PBE0 predicts that delta-GaSe has a theoretical band gap of 2.5 eV. In experiments on GaSe (P63mc), the band gap is 3.5 eV (film, 1 layer, 77 K, scanning tunnelling spectroscopy).
DFT-HSE06 predicts that Pb₄Zr₃O₁₀ (I4/mmm) has a formation energy of -2.3 eV per atom.
r²SCAN+D3(BJ) gives AuGa2Sb3As6 (P3m1) a formation energy of 0.0 eV per atom.
rev-vdW-DF2 predicts that CuIrBr₆ (C2/m) has a density of states within about 0.2 eV of the Fermi level of 0.856 states/eV per atom, a spin polarisation near the Fermi level of 4.85 % and a largest spin moment on one atom of 0.181 μB.
DFT-r2SCAN gives YRh₃B₂ (P6/mmm) a lattice constant a of 5.392 Å, a lattice constant c of 3.124 Å, a density of 8.850 g/cm³ and a mean distance to the nearest neighbour of 2.356 Å.
vdW-DF3-opt1 predicts that BaSn₂Te₃ (P3̄m1) (ordering with P3m1 symmetry, 33% of pairs unlike) (remark: doubtful: it includes the strain energy of another functional's geometry) has an energy relative to the P-3m1 order with 33% unlike pairs of -1.790 meV/atom.
SevenNet-l3i5 (machine-learned potential) predicts that LiZn₂AlSe₄ (I4̄) has a volume of 23 Å³ per atom.
DFT (LDA) predicts that Ta₄CrW₃N₄ (I4mm) ((001) biaxial strain, ε = +1.5%) has a density of states within about 0.4 eV of the Fermi level of 0.317 states/eV per atom.
HSE03 gives CsAuF₄ (P4/mmm) a density of states within about 0.2 eV of the Fermi level of 0.102 states/eV per atom.
DFT-PBEsol gives SrPbCu₄O₆ (C2/m) (-3% [100] uniaxial strain) a theoretical band gap of 0.0 eV.
DFT-r2SCAN gives dhcp Pd (P6₃/mmc) (remark: doubtful: the differences between the cells may be largely numerical noise or rounding) a bulk modulus of 186 GPa. When Pd (Fm-3m) is measured, the bulk modulus is 190 GPa (298 K).
DFT (LDA) predicts that CaIn (Pm3̄m) has a density of states within about 0.2 eV of the Fermi level of 0.478 states/eV per atom, a mean Fermi velocity of 8.630 10⁵ m/s, a shear modulus (Hill average) of 23.10 GPa, a Young's modulus (Hill average) of 58.76 GPa, an elastic constant C11 of 54.26 GPa and an elastic constant C12 of 37.23 GPa.
HISS predicts that Mn6ZnSn (Pm) (at 8 GPa) has a theoretical band gap of 0.0 eV.
DFT-r2SCAN gives Pu4SeS3 (Pm-3m) (+2.4% biaxial strain in the (001) plane, other dimensions held) a net magnetic moment of 2.9 μB per atom.
DFT-PBEsol predicts that Ti3Nb3Ge4 (Amm2) (-2% biaxial strain in the (001) plane) has a theoretical band gap of 0.0 eV.
optB88-vdW gives CS₁₄ (R3̄m) (at 0.5 GPa) a mean electron effective mass of 0.50 electron masses.
MACE-MPA-0 (machine-learned potential) predicts that Al₄PBiSb₂ (I4̄2m) has a volume of 28 Å³ per atom.
AM05 gives Zn8S5Se2Te (P3m1) (+1.5% biaxial strain in the (0001) plane) a theoretical smallest direct gap of 0.276 eV.
DFT-r2SCAN predicts that ScSbTe (P4/nmm) has a bulk modulus of 68 GPa.
r²SCAN+SOC gives Ba₄Ga (I4/m) a density of states within about 0.2 eV of the Fermi level of 0.832 states/eV per atom.
DFT-PBEsol gives InScB2N4 (I-42m) a mean electron effective mass of 0.64 electron masses.
DFT-r2SCAN predicts that Cs₃LuF₆ (Fm3̄m) (cell parameters taken from Cs₃ScF₆) has a theoretical smallest direct gap of 5.767 eV.
rVV10 predicts that C₂N₄O₄S₃ (C2/c) (at 1.5 GPa) has a volume of 14 Å³ per atom. In experiments on C2N4O4S3 (C2/c) at ambient pressure, the volume is 15.61 Å³/atom (293 K, diffraction).
rev-vdW-DF2 predicts that orthorhombic Sb2Se3 (Pnma) has a median energy of the optical transitions of 2.343 eV.
DFT-PBEsol predicts that Sr₃ZnO₄ (Amm2) (remark: doubtful: two programs disagree under PBEsol) has a formation energy of -2.3 eV per atom.
QSGW predicts that SrHfTeO₆ (P312) has a theoretical band gap of 6.5 eV.
DFT (LDA) predicts that Ag₂CuSn (Fm3̄m) has a density of states within about 0.2 eV of the Fermi level of 0.221 states/eV per atom and a mean Fermi velocity of 11.71 10⁵ m/s.
HSE06@PBE gives BaSe2Mo2O11 (Cmc21) a theoretical smallest direct gap of 4.311 eV.
DFT-r2SCAN gives LiSc₂BiO₆ (R3) (ordering with R3 symmetry, 12% of pairs unlike) a mean electron effective mass of 0.51 electron masses.
SOGGA gives Ni₈PdAuSn₂ (P1̄) (at 2.5 GPa) a volume of 12 Å³ per atom.
PET-OMat-S (machine-learned potential) predicts that Zr₃TaSi₂ (P3̄m1) has an elastic constant C44 of 50.66 GPa, a Poisson's ratio (Hill average) of 0.367, a longitudinal speed of sound in a polycrystal of 4.912 km/s, a transverse speed of sound in a polycrystal of 2.250 km/s and an elastic Debye temperature of 285.9 K.
r²SCAN-L predicts that SrRh2S6 (P-31m) (remark: doubtful: it includes the strain energy of another functional's geometry) has a formation energy of -0.6 eV per atom.